DFT results

We ran HISS on a neutral vacancy on the selenium sublattice (site 1 of 2) in a sheet of Mo2SSe2Te (supercell size: 36 atoms) (remark: doubtful) and found that its valence band maximum below the vacuum level is 5.1 eV. When the (010) surface of potassium chloride KCl2 (C2/m) (film thickness 4.3 Å) is calculated with TPSS, the valence band maximum below the vacuum level is 6.4 eV. Experiment gives Rb2LiVO4 (Cmc21) an optical gap of 3.8 eV (at an unstated temperature, by diffuse reflectance, on a polycrystalline sample). We ran HSE on a neutral Rb vacancy (7-fold site) in Rb2LiVO4 (Cmc21) (32-atom cell) and found that its calculated largest energy gap near the Fermi level is 4.821 eV, its calculated HOMO-LUMO energy gap ΔE_HL is 0.031 eV, its M_tot per cell is 1 Bohr magnetons and its highest spin magnetic moment among all atomic sites is 0.205 Bohr magnetons. We ran HSE on the (100) surface of hafnium tantalum germanide HfTaGe (P4/nmm) (film thickness 9.5 Å) and found that its density of states within about 0.2 eV of the Fermi energy is 0.625 states/eV per atom. When LiAg2PSe4 (I-42m) is calculated with HSE, the absorption edge at α = 10 μm⁻¹ is 2.819 eV, the reflectance at 589 nm is 21.14 %, the real refractive index (589 nm) is 2.699, the optical extinction coefficient at a wavelength of 589 nm is 0.079, the real refractive index (193 nm) is 2.239 and the optical extinction coefficient at a wavelength of 193 nm is 1.316. We ran GGA-PBEsol on Sr2AsCl (R-3m) and found that its V/N is 30 Å³ per atom. When Pb3Sn2S3Se2 (I4mm) is calculated with sX-LDA, the calculated smallest direct gap is 0.335 eV. We ran r²SCAN on the (001) surface of lanthanum antimonide La2Sb (P4/nmm) (film thickness 9.0 Å) and found that its density of states within about 0.2 eV of the Fermi energy is 1.440 states/eV per atom. We ran r²SCAN on the (110) surface of Ag5Al2 (I4/mmm) (4.3 Å film) and found that its calculated band gap is 0.0 eV. When the barium calcium copper nitride BaCaCuN (Cmcm) is calculated with GGA-PBEsol, the calculated band gap is 0.0 eV. When a (010) film of CaIr2B2 (about 9 Å thick, with Sr for the outermost Ca) is calculated with EV93, the density of states within about 0.2 eV of the Fermi energy is 0.406 states/eV per atom. We ran r²SCAN on the (100) surface of barium iridium germanide BaIrGe (P4/nmm) (film thickness 8.4 Å) and found that its ⟨d_NN⟩ is 2.663 Å, its slab thickness d between the centres of the outermost atoms is 7.392 Å and its shortest interatomic contact is 2.418 Å.